First-principles data

gray As [R-3m] by r²SCAN+D4 -> elastic stiffness constant C33 23.3 GPa, elastic stiffness constant C44 36.2 GPa, elastic stiffness constant C66 44.3 GPa; vs experiment: C33 58.7 GPa (trigonal, single crystal, 298 K), C44 22.6 GPa (α-As), C66 50 GPa (single crystal, ultrasonic pulse echo)
grossular (Al2Ca3Si3O12) by PBE+D3 -> elastic stiffness constant C33 305 GPa, elastic stiffness constant C44 97.2 GPa, elastic stiffness constant C66 97.2 GPa; vs experiment: C44 104.6 GPa (grossular, garnet, single crystal, 298 K, 99 mol% grossular)